At the HSE06@PBE level, a sheet of Sn3S4Se2 (Cm) (2 layers) (remark: doubtful) shows a valence band maximum below the vacuum level of 6.47 eV.
According to RPBE, wurtzite InN (P63mc) (remark: doubtful: it includes the strain energy of another functional's geometry) has an enthalpy of formation of 0.21 eV atom⁻¹. Measurements on InN (P63mc) find a formation enthalpy of -4.2 kcal/mol (298 K).
According to DFT (PBE), the (101̄0) face of lithium-intercalated graphite (LiC₆) (14.9 Å film) has a work function of 5.47 eV.
According to DFT (PBEsol), a (100)-oriented tetragonal Co₂NiSi₆ surface (I4/mmm) (5.6 Å film) has a near-Fermi-level density of states (DOS, window half-width ≈ 0.2 eV) of 0.470 states/eV per atom.
According to r2SCAN meta-GGA, cubic TaFe (Pm3̄m) has a B0 of 204 GPa.
At the r2SCAN meta-GGA level, the (100) surface of eta2-AlCu (C2/m) (8.9 Å film) shows a work function of 4.04 eV.
According to MACE-MPA-0 (machine-learned potential), an isolated sheet of BiSbSe₃ has an enthalpy of formation of -0.35 eV atom⁻¹.
According to MACE-MPA-0 (machine-learned potential), tetragonal TiMoN (I4₁md) has a mean atomic volume of 12.2 Å^3/atom.
According to DFT-LDA, F at the O position (site 1 of 8) in triclinic SiO₂ (P1) (1 in 16) (remark: doubtful: it includes the strain energy of another functional's geometry) has a ΔE_sub of 2.98 eV.
At the r²SCAN+rVV10 level, a (001)-oriented film of Cu (about 14 Å thick, with Pd for the outermost Cu) shows a work function of 5.18 eV.
According to DFT (PBE), CdFeO2 (I4122) has a near-Fermi-level density of states (DOS, window half-width ≈ 0.4 eV) of 0.510 states/eV per atom, a spin polarisation in the vicinity of the Fermi level of -57.80 % and a maximum atom-resolved spin moment of 2.389 μ_B.
At the DFT (PBEsol) level, a (100)-oriented orthorhombic HfTiO₄ surface (Pmn2₁) (7.8 Å film) shows a computed smallest direct gap of 3.928 eV.
According to r2SCAN meta-GGA, neutral interstitial Cu in monoclinic Ga₂AlN₃ (Cm) (36-atom cell, from the pure elements) has an E_f of 6.60 eV.
According to DFT (PBE), rhombohedral ZnNi₃O₄ (R3̄m) has a maximum atom-resolved spin moment of 1.337 μ_B.
At the DFT (PBEsol) level, Ag at the Hg position (site 1 of 2) in tetragonal Hg₅In₂Te₈ (I4̄m2) (1 in 10) shows a unit cell dimension a of 9.088 Å, a lattice parameter c of 12.46 Å, an average nearest-neighbor distance at the 4-coordinate dopant site of 2.721 Å and an atomic volume change ΔΩ/Ω0 of -0.839 %.
According to MACE-MPA-0+D3(BJ) (machine-learned potential), orthorhombic LaScAl₂O₆ (Imm2) has an enthalpy of formation of -3.48 eV atom⁻¹.
According to HSE06@PBE, a (101̄0)-oriented hexagonal CdS surface (7.1 Å film) has a valence band maximum below the vacuum level of 6.61 eV. As measured, CdS (P63mc) has an ionisation energy of 7.26 eV (photoemission).
According to DFT (PBE), Sb at the Sn position (site 1 of 2) in trigonal Zr₂Sn₂S₇Se (P3m1) (25% Sb) has a computed electronic gap between occupied and empty levels of 0.000 eV.
According to DFT (PBE), monoclinic Al₆AsP₂Sb₃ (Cm) (remark: doubtful: it includes the strain energy of another functional's geometry) has an enthalpy of formation of -0.31 eV atom⁻¹.
According to rVV10, an isolated sheet of monoclinic MnFeCl₄ (C2/m) (2 layers) has an electronic DOS g(EF) of 0.815 states/eV per atom, a spin polarisation in the vicinity of the Fermi level of -100 % and a maximum atom-resolved spin moment of 4.344 μ_B.
At the r2SCAN meta-GGA level, zinc-blende SnC (F-43m) shows a computed band gap of 1.06 eV.
According to r2SCAN meta-GGA, Fe substituting for Cu in θ-CuGa2 (P4/mmm) (1 in 8) (remark: doubtful: it includes the strain energy of another functional's geometry) has a ΔE_sub of 0.41 eV.
At the AM05 level, a neutral Pd vacancy in kotulskite (PdTe) (32-atom cell, Pd-rich) (remark: doubtful: it includes the strain energy of another functional's geometry) shows an E_f of 0.60 eV.
At the PET-OMat-S (machine-learned potential) level, a (100)-oriented tetragonal HfZrTi₂O₈ surface (I4̄m2) (3.4 Å film) shows a specific surface energy of 0.78 J m-2.